Simulation summary

Crystal  Symmetry  System  measured  Theory  Remark  Result
iron monoaluminide(110)  Pm-3m, #221  10.2 Å slab  -  DFT-PBE  -  nearest-neighbor distance averaged over all atoms 2.482 angstrom; vertical distance between the film's topmost and bottommost nuclei 8.760 angstrom; shortest interatomic contact 2.416 angstrom
Mg3SSe2  I-4m2, #119  -  -  DFT-r2SCAN  -  length of lattice vector a 4.135 angstrom; c 17.49 angstrom
eta2-AlCu  -  neutral aluminum-site vacancy (V_{Al}) (next to 3 Al and 8 Cu), 30-atom supercell  -  r2SCAN+D4  -  electronic DOS in a window of about ±0.4 eV centered on the Fermi energy 0.230 states/eV per atom
NiFe  Pmma  (001) surface, 17.2 Å film  -  DFT-PBEsol  -  nearest-neighbor distance averaged over all atoms 2.451 angstrom; vertical distance between the film's topmost and bottommost nuclei 15.59 angstrom; shortest interatomic contact 2.412 angstrom
Nb2CN(110)  P4/mmm, #123  6.6 Å slab  -  DFT-PBEsol  -  work function φ 3.48 eV
indium monosulfide  -  sheet  -  RPBE  -  calculated band gap E_g 2.23 eV
PtCuAsS2  Cmc2_1, #36  antimony at the platinum position (Sb_{Pt}), 1-in-6 replacement  -  DFT-PBEsol  -  electronic DOS in a window of about ±0.4 eV centered on the Fermi energy 0.231 states/eV per atom
TaNbN2  Imm2, #44  -  -  DFT (LDA)  without LO-TO splitting  ω_max(Γ) 602 1/cm
Hg4STe3  I-42m, #121  phosphorus at the sulfur position (P_{S}), 1-in-4 replacement  -  DFT-r2SCAN  -  length of lattice vector a 6.381 angstrom; c 12.90 angstrom; mean distance between the dopant and its 4 nearest neighbours 2.473 angstrom; volume change per atom -0.586 %
FeNi2(100)  I4/mmm, #139  5.0 Å slab  -  EAM (force field)  -  specific surface energy 2.06 J m⁻²
Co2GaAs(001)  P2_1, #4  9.4 Å slab  -  DFT-PBE  -  work function φ 4.49 eV
antimony trisulfide  Pnma, #62  -  volume 24.41 Å³/atom (diffraction)  PBE+D3(BJ)  -  atomic volume 23.4 Å3/atom
tetrapalladium sulfide(100)  P-42_1c, #114  7.7 Å slab  -  DFT-r2SCAN  -  work function φ 4.88 eV
CoPtAuCu  Pmm2  (110) surface, 8.9 Å film  -  DFT-PBE  doubtful: the cells may differ in a second way, such as a distortion that only some of them made, so their differences needn't come from the stated change  nearest-neighbor distance averaged over all atoms 2.567 angstrom; shortest interatomic contact 2.415 angstrom
HgPSe3  C2/c, #15  sheet, 2-layer-thick film  -  PBE+D3(BJ)  -  electron affinity (EA) 4.53 eV
ZrSnSe4  P2/m, #10  sheet, layer number N = 1  -  DFT-r2SCAN  doubtful: it includes the strain energy of another functional's geometry  enthalpy of formation -0.92 eV/atom
BaMgC2O6  R-3m  (11-20) surface, 10.1 Å film  -  HSE06@PBE  -  electron affinity (EA) 2.01 eV
SnGeTe2(010)  Cm, #8  10.7 Å slab  -  DFT-r2SCAN  -  electron affinity (EA) 4.10 eV
RbBe2BO3F2  R32, #155  neutral boron-site vacancy (V_{B}), 36-atom supercell, referenced to the pure elements  -  PW91  doubtful: it includes the strain energy of another functional's geometry  defect formation enthalpy ΔH_f 11.56 eV
Al3GaP2As2  Fmm2, #42  -  -  GFN1-xTB (tight binding)  -  energy of mixing ΔE_mix (reference states: Al2PAs and Ga2PAs, both in space group P-4m2) -30.48 meV/atom
IrPt(100)  C2/m, #12  13.5 Å slab  -  DFT-PBE  -  work function φ 5.56 eV
MoSeTe  P-6m2, #187  neutral molybdenum-site vacancy (V_{Mo}) (next to 6 Te), 24-atom supercell, referenced to the pure elements  -  SevenNet-0 (machine-learned potential)  doubtful: it includes the strain energy of another functional's geometry  defect formation enthalpy ΔH_f 1.73 eV
In2PAs  Pmn2_1, #31  -  -  PET-OMat-S (machine-learned potential)  -  enthalpy of formation -0.23 eV/atom
Cs3Rb5O4  Cm  -  -  DFT (LDA)  -  orientationally averaged effective hole mass (harmonic average) 2.049 m_e